With r2SCAN, we obtain for HfFe2Ge (Fm-3m, no. 225) (remark: doubtful) an electron band mass of 1.30 m_0.

Calculations on ordered PbS0.375Se0.5Te0.125 (P4/mmm, no. 123) with LDA yield a cell volume per atom of 27.7 A^3/atom.

Calculations on Pb2ZrO2Se2 (I4/mmm, no. 139) with SOGGA yield a computed energy band gap of 0.96 eV.

With r2SCAN, we obtain for Pb2SnZnTe4 (P4/mmm, no. 123) a cell volume per atom of 31.8 A^3/atom.

Calculations on La5SbBi4 (I4/m) (+1% uniaxial strain along [001]) with PET-MAD-S 1.6 (machine-learned potential) yield a cell volume per atom of 36.8 A^3/atom.

With SevenNet-0 (machine-learned potential), we obtain for VCoGe2 (P4/nmm, no. 129) (remark: doubtful: it relaxed to a cell whose proportions differ from the given one's by over 8%) a wavenumber of the lowest-lying optical phonon at the Brillouin zone centre (negative if imaginary) of 73.43 cm-1.

With r2SCAN, we obtain for Fe6GaMg (P4/mmm, no. 123) a c13 of 139.4 GPa, a c33 of 164.1 GPa, a c44 of 120.4 GPa, a maximum site-projected spin moment of 2.760 μ_B and an isotropic Poisson ratio (VRH) of 0.352.

With HSE06, we obtain for SrPbO2 (P-3m1, no. 164) (lattice fixed to that of BaSrO2) a computed energy band gap of 1.80 eV.

Calculations on TiMo3S2Te6 (P3m1, no. 156) (P = 1.5 GPa) with r2SCAN+rVV10 yield a volumetric change of -3.469 %.

With PBEsol, we obtain for ScAgCr2O8 (I-4m2, no. 119) (P = 4 GPa) an electron band mass of 1.25 m_0.

With r2SCAN, we obtain for Ca2CoZnO6 (C2/m, no. 12) a magnetic moment per atom of 0.30 μB per atom.

Calculations on ordered SnTaS0.5Se3.5 (P3m1, no. 156) ((0001)-plane biaxial strain: +1.6%) with HSE06+D3(BJ) yield a near-Fermi-level density of states (DOS, window half-width ≈ 0.4 eV) of 0.278 states/eV per atom.

With optB88-vdW, we obtain for MnPt9Au2 (P4/mmm, no. 123) a magnetic moment per atom of 0.37 μB per atom.

With SCAN, we obtain for fct PtFe (remark: not the ground state) a near-Fermi-level density of states (DOS, window half-width ≈ 0.4 eV) of 0.697 states/eV per atom and a maximum site-projected spin moment of 3.266 μ_B. Measurements on it find an ordered moment of 2.8 μB (for Fe, by neutron diffraction, on a bulk sample).

Calculations on a two-dimensional crystal of Sn3TeSeS4 with LDA (remark: doubtful) yield an E_vac − E_CBM of 5.26 eV.

Calculations on C7H4Br2O (P2_1/m, no. 11) ((010)-plane biaxial strain: +3%) with LDA yield a hole effective mass mh* harmonically averaged over directions of 1.615 m_0.

Calculations on NaAsF4 (Pmn2_1, no. 31) with PBEsol yield an electron band mass of 1.12 m_0.

With LDA, we obtain for Cs2CaZn2S4 (C2/m) (+2% uniaxial strain along [010], other dimensions held) a computed minimum vertical band gap of 2.199 eV.

With MACE-MPA-0 (machine-learned potential), we obtain for AgRuNi2C (P4/mmm, no. 123) (lattice fixed to that of MgRuNi2C) a Hill shear modulus of 73.07 GPa, a Young's modulus (Voigt–Reuss–Hill average) of 195.8 GPa, a c11 of 313.6 GPa, a c12 of 162.0 GPa, a c13 of 126.2 GPa and a c33 of 376.9 GPa.

With PBEsol, we obtain for CuZnHgBSe4 (I-4, no. 82) (uniaxially strained by -1% along [100]) a hole effective mass mh* harmonically averaged over directions of 0.157 m_0, a strain-induced change in total energy of 0.377 meV atom⁻¹ and a uniaxial stress (tension positive) of -0.566 GPa.

With r2SCAN, we obtain for delta′-NbN (P63/mmc) (+1.5% uniaxial strain along [11-20]) a cell volume per atom of 10.7 A^3/atom. Experiment gives unstrained NbN (P63/mmc) a volume of 10.55 Å³/atom (diffraction).

With MS2, we obtain for AuCu2GaS4 (I-42m) (+2% biaxial strain in the (001) plane) a reflectivity at 589 nm of 4.254 %, an index of refraction at 589 nm of 1.418, an imaginary part of the refractive index at 589 nm of 0.278, an index of refraction at 193 nm of 2.090 and an imaginary part of the refractive index at 193 nm of 1.356.

Calculations on TaAg6Sb (P4/mmm) with PBEsol yield a computed energy band gap of 0.00 eV.

Calculations on ordered Cd0.2Hg0.8Se0.4Te0.6 (C2/m, no. 12) (P = 3 GPa) with PBEsol yield a near-Fermi-level density of states (DOS, window half-width ≈ 0.2 eV) of 0.477 states/eV per atom.